At the HISS level, YLi4Ag [F-43m] shows an average volume per atom of 19.3 A^3/atom. According to r2SCAN+SOC, ordered TiTa0.5Nb0.5C2 [P4mm] has an average volume per atom of 10.7 A^3/atom. According to MACE-MPA-0 (machine-learned potential), CaLaRu2Sn2 [P4mm] (+3% (001) biaxial strain) has an average volume per atom of 25.8 A^3/atom. According to PET-MAD-S 1.6 (machine-learned potential), Ta10MoW [C2/m] (+1.5% biaxial strain in the (001) plane) has an average volume per atom of 17.9 A^3/atom. At the SevenNet-l3i5 (machine-learned potential) level, Cs2NaHgF6 [Fm-3m] (at 4 GPa) shows an average volume per atom of 17.2 A^3/atom. At the MACE-MPA-0 (machine-learned potential) level, CdZn2O3 [P3m1] shows an average volume per atom of 13.8 A^3/atom. At the DFT (LDA) level, Sc2GeSi2 [P4/mbm] shows an average volume per atom of 16.9 A^3/atom. According to DFT-HSE06, ordered In0.5Ga1.5PBi [Amm2] has an average volume per atom of 27.1 A^3/atom. At the DFT-PBEsol level, Fr2LuAgBr6 [Fm-3m] (under uniaxial strain of -1.5% in the [110] direction) shows an average volume per atom of 33.5 A^3/atom. At the SOGGA level, Al4CN2O [I-42m] shows an average volume per atom of 10.8 A^3/atom. According to DFT-PBEsol, Mg6SSe2Te3 [Pm] has an average volume per atom of 28.8 A^3/atom. At the PBEsol+D3(BJ) level, beta-Mg2Si (-1% (111) biaxial strain) shows an average volume per atom of 20.4 A^3/atom. As measured, unstrained Mg2Si (Fm-3m) has a volume of 21.34 Å³/atom (diffraction).